First-principles data

At the WC level, MnZnTe2 (Cm) (remark: doubtful: it includes the strain energy of another functional's geometry) shows a formation energy per atom of -0.16 eV per atom. According to MACE-MPA-0 (machine-learned potential), α-molybdenum diboride has a mean atomic volume of 8.8 Å³ per atom. Experiment gives it a volume of 8.27 Å³/atom (diffraction). At the PBE+D3(BJ) level, Mo2WTaS8 (Imm2) shows a formation energy per atom of -1.04 eV per atom. According to DFT-r2SCAN, GeBi2S2Te2 (Cm) has a mean atomic volume of 31.7 Å³ per atom. At the SevenNet-0 (machine-learned potential) level, NiMnFe2 (R-3m) shows a stiffness matrix element C44 of 50.97 GPa, a Poisson's ratio (Hill) of 0.323, a speed of sound (longitudinal, polycrystalline) of 5.594 km/s, a transverse wave speed c_T in a polycrystalline solid of 2.863 km/s and a θ_D from the mean sound velocity of 429.6 K. According to PET-OMat-S (machine-learned potential), RuMnAs (P-62m) (at 6 GPa) has a mean atomic volume of 14.2 Å³ per atom. When RuMnAs (P-62m) at ambient pressure is measured, the volume is 14.76 Å³/atom (diffraction). At the SCAN level, Zr3La4O12 (R-3) (biaxially strained by +1% in the (0001) plane, cell otherwise fixed) shows a m_e* of 1.72 m₀. At the DFT-r2SCAN level, Zr5C2N3 (R-3m) shows a cell parameter a of 3.282 Å, a unit-cell parameter c of 40.17 Å, a crystal density of 6.941 g cm⁻³, a mean nearest-neighbour (NN) spacing of 2.305 Å, a min. C–1NN distance of 2.306 Å and a maximum first-shell C–neighbour separation r_max of 2.315 Å. According to DFT-PBE, HfNF (P-1) (+2% biaxial strain in the (001) plane, other dimensions held) has a strain energy E_s of 7.410 meV per atom and an avg. in-plane stress (+ = tension) of 4.577 GPa. At the DFT-PBE level, NiPtCoFe (Pmmm) (+2% strain along the [010] axis, no transverse cell relaxation) shows a net spin moment of 1.40 μ_B/atom. Experimentally, unstrained Fe0.25Co0.25Ni0.25Pt0.25 (alloy, Fm-3m) has a saturation moment per atom of 1.464 μB (magnetization isotherm at 50 K). According to vdW-DF-cx, manganese silicon nitride (MnSiN2) (Pna21) (antiferromagnetic order between adjacent (001) planes) (remark: doubtful: it includes the strain energy of another functional's geometry) has an energy relative to the FM-initialized state of -231.0 meV per Mn atom. At the PW91 level, Ga2Y (P6/mmm) shows a mean atomic volume of 21.2 Å³ per atom. In the lab, it shows a volume of 21.05 Å³/atom (diffraction). At the DFT-PBE level, Pd5Co2Pt (Pm) shows a density of states N(E) averaged over approximately E_F ± 0.2 eV of 1.048 states/eV per atom, a spin polarization near the Fermi level of -56.69 % and a max. atomic spin moment m_s of 2.087 μ_B. At the rev-vdW-DF2 level, Al2In2N3As (P3m1) shows a mean atomic volume of 16.0 Å³ per atom. According to DFT-PBE, La2CdPb (Amm2) has a ⟨v_F⟩ of 1.826 10⁵ m/s. At the PBE0@PBE level, BP (P-6m2) shows a computed energy gap of 1.62 eV. As measured, BP (F-43m) has a band gap of 2.1 eV. At the DFT-PBEsol level, cesium lead triiodide (CsPbI3) (P4/mbm) (biaxially strained by -4.5% in the (001) plane, cell otherwise fixed) shows a strain energy E_s of 27.16 meV per atom and an avg. in-plane stress (+ = tension) of -2.358 GPa. At the rVV10 level, aluminum nitride (AlN) (P-6m2) (relaxed from the WC structure type) shows a ΔE (vs. P-6m2 phase) of 445.6 meV per atom. At the DFT-PBE level, CrNbO4 (Cmmm) shows a net spin moment of 0.50 μ_B/atom. According to PET-MAD-S 1.6 (machine-learned potential), In3Al3N2Sb4 (P3m1) has a formation energy per atom of -0.07 eV per atom. At the rev-vdW-DF2 level, GaIn3As4 (R3m) (+2.4% strain applied along the [0001] axis) shows a mean atomic volume of 28.6 Å³ per atom. According to DFT (LDA), ZnCd2MgTe4 (Cm) ([100], [010] shear strain component = +1.5%) has a harmonic average of the effective mass of holes over crystal directions of 0.213 m₀, a strain energy E_s of 0.284 meV per atom and a shear stress τ of 0.186 GPa. According to DFT-PBE, ZrHfN2 (C2/m) (-2.4% strain applied along the [010] axis) has a cell parameter a of 10.45 Å, a unit-cell parameter b of 3.256 Å, a unit-cell parameter c of 5.640 Å, a crystal density of 10.46 g cm⁻³, a mean nearest-neighbour (NN) spacing of 2.251 Å and a min. Zr–1NN distance of 2.270 Å. According to DFT-r2SCAN, CaPbF4 (R-3m) has a computed lowest direct bandgap of 5.393 eV. According to DFT-PBEsol, L10 NiPd has a computed energy gap of 0.00 eV. At the DFT-PBEsol level, Li3Cd (Fm-3m) (remark: doubtful: the k-mesh, or the interpolation on it, may be too coarse) shows a density of states N(E) averaged over approximately E_F ± 0.2 eV of 0.443 states/eV per atom and a ⟨v_F⟩ of 7.845 10⁵ m/s. At the PET-OMAD-S+D3(BJ) (machine-learned potential) level, Mo2SSe2Te (Cm) shows a bulk modulus of 73 GPa. According to DFT (LDA), TiZr3N4 (Imma) (remark: doubtful: it includes the strain energy of another functional's geometry) has a formation energy per atom of -2.13 eV per atom. At the DFT-r2SCAN level, GaIn3Te4 (I422) (+1.5% equibiaxial strain in (110)) shows a strain perpendicular to the (110) plane of -0.913 %. According to DFT-PBEsol, GaInO3 (Cm) (+1.5% strain applied along the [010] axis) has a cell parameter a of 12.41 Å, a unit-cell parameter b of 3.278 Å, a unit-cell parameter c of 6.026 Å, a crystal density of 6.379 g cm⁻³, a mean nearest-neighbour (NN) spacing of 1.943 Å and a min. O–1NN distance of 1.850 Å. At the DFT-HSE06 level, Hg3Cd3Se2Te4 (P3m1) shows a computed energy gap of 0.39 eV. At the PET-OMat-S (machine-learned potential) level, cadmium chromium sulfide thiospinel (biaxially strained by +1% in the (001) plane, cell otherwise fixed) shows a strain energy E_s of 1.976 meV per atom and an avg. in-plane stress (+ = tension) of 1.598 GPa.